formula	space group	case	observed	functional	remark	calculated band gap Eg [eV]
La2Au4Ag3	Fmmm	(001) surface, 21.7 Å film	-	r2SCAN+SOC	-	0.00
Y₄N₂STe₂	C2/m, #12	-	-	DFT-LDA	-	0.69
CrAl₄	I4/m, #87	(100) surface, d_slab = 9.7 Å	-	HSE06 hybrid DFT	-	0.00
rutile MgF2	P42/mnm	-	band gap 12.4 eV (reflectance)	HSE12	-	10.02
Ag5ZnP	P4/mmm	-	-	HSE12s	-	0.00
ScTi4Ir5	P4/mmm	(110) surface, 8.3 Å film	-	HSEsol	-	0.00
CuPt-ordered In₂PAs	-	(112̄0) surface, d_slab = 8.5 Å	-	r2SCAN meta-GGA	-	1.39
MgSn₂As₂	-	(112̄0)-oriented film, thickness ≈ 8 Å, indices referred to the ordered cell, Ge substituted for the outermost Sn	-	BEEF-vdW	doubtful: so small a gap may close between the k-points	0.02